Calculated properties

With N12-SX, we obtain for SrMg6Al2 in P4/mmm (+0.75% biaxial strain in the (001) plane) a theoretical band gap of 0.00 eV.
With r2SCAN meta-GGA, we obtain for Ba2PtCuSb2 in P-6m2 (+3% biaxial strain in the (0001) plane, other dimensions held) a theoretical band gap of 0.00 eV.
With DFT-LDA, we obtain for Co2RuNi2Al5 in No. 99 a theoretical band gap of 0.00 eV.
With GGA-PBEsol, we obtain for MnS in Fm-3m (remark: not the ground state) a theoretical band gap of 0.00 eV.
With r2SCAN meta-GGA, we obtain for Hg5Al2 in No. 15 a theoretical band gap of 0.00 eV.
Calculations on Si4CSn3 in No. 160 with TPSS yield a theoretical band gap of 0.00 eV.
Calculations on TiSnPtSe6 in No. 146 (constrained to the TiSnPtS6 lattice) with rev-vdW-DF2 yield a theoretical band gap of 0.00 eV.
Calculations on SrNbNO2 in Ima2 (at 5 GPa) with HSE06 hybrid DFT yield a theoretical band gap of 2.51 eV. Measurements on SrNbNO2 (alloy, I4/mcm) at ambient pressure find a band gap of 1.9 eV (optical absorption edge).
With evGW0@r2SCAN, we obtain for CsAgCdS2 in No. 119 a theoretical band gap of 2.33 eV. In the lab, CsAgCdS2 (alloy, I4/mmm) shows a band gap of 2.42 eV (diffuse reflectance).
With LDA (VWN), we obtain for CdAs2S4 in R-3m a theoretical band gap of 0.66 eV.
With HSE06 hybrid DFT, we obtain for PbHg5S4Se2 in P3m1 (on the lattice of PbCd5S4Se2) a theoretical band gap of 0.39 eV.
With TM, we obtain for ZrSeTe in No. 156 a theoretical band gap of 0.00 eV.
With optB88-vdW, we obtain for In5N2Sb3 in No. 44 (P = 3 GPa) a theoretical band gap of 0.00 eV.
With HSE06 hybrid DFT, we obtain for MgPb2Sn2Te5 in R3m a theoretical band gap of 0.70 eV.
With HSE06+D3, we obtain for C16H10ZnN4O2 in P-1 a theoretical band gap of 3.48 eV.
With GGA-PBEsol, we obtain for Mg4VO5 in No. 87 (parallel spins) a theoretical band gap of 0.39 eV.
Calculations on CdIrF6 in No. 148 with r2SCAN meta-GGA yield a theoretical band gap of 0.47 eV.
With HISS, we obtain for In4AlPSb4 in No. 160 (remark: doubtful) a theoretical band gap of 0.27 eV.
Calculations on TlAuSe in No. 63 (constrained to the KAuSe lattice) with GGA-PBEsol (remark: doubtful: the gap is so narrow that the bands may be crossed or inverted) yield a theoretical band gap of 0.06 eV.
With MS0, we obtain for ScTlTe2O8 in No. 164 a theoretical band gap of 3.57 eV.
Calculations on MgCu2SiS4 in Pmn21 (+0.75% biaxial strain in the (100) plane) with CAM-B3LYP yield a theoretical band gap of 6.04 eV. Experimentally, unstrained MgCu2SiS4 (orthorhombic, Pmn21) has a band gap of 3.2 eV.
Calculations on Sc2FeGa4Sn2 in I4/mmm (+0.75% biaxial strain in the (001) plane) with r2SCAN meta-GGA yield a theoretical band gap of 0.00 eV.
With HSE06 hybrid DFT, we obtain for ferric selenide in No. 148 (constrained to the Fe2S3 lattice) a theoretical band gap of 0.00 eV.
With B3LYP, we obtain for LiAcFeH6 in No. 156 a theoretical band gap of 3.13 eV.
With PBEsol+DMFT, we obtain for MnBBiO in No. 26 a theoretical band gap of 0.00 eV.
Calculations on LaPdPtGe2 in I-4m2 (on the lattice of CaPdPtGe2) with HSE12 yield a theoretical band gap of 0.00 eV.
With B1WC, we obtain for PbCdSe2 in No. 156 a theoretical band gap of 1.45 eV.
With r2SCAN meta-GGA, we obtain for zinc nitride fluoride in No. 141 a theoretical band gap of 0.72 eV. When Zn2NF (phase not stated) is measured, the band gap is 2.8 eV.
Calculations on NaPbSb in No. 186 with HSE06 hybrid DFT (remark: doubtful: the gap is so narrow that the bands may be crossed or inverted) yield a theoretical band gap of 0.12 eV.
With GW (G₀W₀@HSE06), we obtain for SiGe4 in No. 166 a theoretical band gap of 1.00 eV. In the lab, Ge0.8Si0.2 (alloy, Fd-3m) shows a band gap of 0.86 eV (single crystal).
Calculations on MnPd4CuGa2 in P4/mmm (at 6 GPa) with LDA+SOC yield a theoretical band gap of 0.00 eV.
With r2SCAN meta-GGA, we obtain for MnPtCoSn in No. 216 (P = 4 GPa) a theoretical band gap of 0.00 eV.